Computed values

crystal, space group, system, functional, remark, atomic volume [Å³ per atom], experiment
Mn6Cu2In, Immm, -, DFT (PBEsol), not the ground state; doubtful, 11.7, -
Ni2Ag2In5Bi, P3m1, -, HSE06 hybrid DFT, -, 21.1, -
Al3In2AsSb4, "R3m, no. 160", -, r2SCAN meta-GGA, -, 30.3, -
B1 yttrium monocarbide, -, -, HSE06 hybrid DFT, -, 16.3, -
C5H8Cl8V2O5, P21/c, -, PET-OMat-S+D3(BJ) (machine-learned potential), -, 15.5, -
NbW4, I4/m, -, vdW-DF-cx, -, 16.0, -
Al7Cu2Co5, "Cmmm, no. 65", -, DFT (PBEsol), -, 11.7, -
Ge4Se3Te, "Pm, no. 6", uniaxially strained by +1.6% along [010], rev-vdW-DF2, -, 24.8, -
Ir4WTi5, "P4/mmm, no. 123", -, DFT (PBEsol), -, 14.8, -
Ni2CoSb8, "P-1, no. 2", -, BEEF-vdW, -, 23.2, -
C8H8I4, "P2_1/c, no. 14", uniaxially strained by +3% along [010], r2SCAN+D3(BJ), -, 15.5, -
Ta2Ir5RuGe4, I4/mmm, -, r2SCAN+SOC, -, 14.6, -
NbMo7, P4/mmm, at 20 GPa, MS0, -, 14.8, -
Cd5Mg2Te7, R3m, -, MACE-MPA-0 (machine-learned potential), -, 36.2, -
FePSe, "P2_1/c, no. 14", uniaxially strained by +0.75% along [001], HSE06 hybrid DFT, -, 14.2, -
TaW4MoAs6, P3m1, -, DFT (PBEsol), -, 17.1, -
NaGaCl3Br, Cm, -1.2% uniaxial strain along [010], DFT (PBEsol), -, 29.3, -
MoTa11, "Immm, no. 71", -, r2SCAN meta-GGA, -, 17.8, -
MoBaAsO6, "P312, no. 149", -, DFT (PBEsol), doubtful, 14.4, -
Mn2CrTe6, C2/m, -, rev-vdW-DF2, -, 25.3, -
AuNi2In2, I4mm, -, HSE06 hybrid DFT, doubtful: it relaxed to a cell whose proportions differ from the given one's by over 8%, 16.9, -
Cu4Ti3Co, "P4mm, no. 99", -, r2SCAN meta-GGA, -, 13.1, -
Cd3Ag2Au4, "C2/m, no. 12", -, DFT (PBEsol), -, 18.0, -
C5H5NO3S, "P2_1/c, no. 14", at a pressure of 4 GPa, r2SCAN+D3(BJ), -, 8.3, "C5H5NO3S (P21/c) at ambient pressure: volume 10.26 Å³/atom (298 K, diffraction)"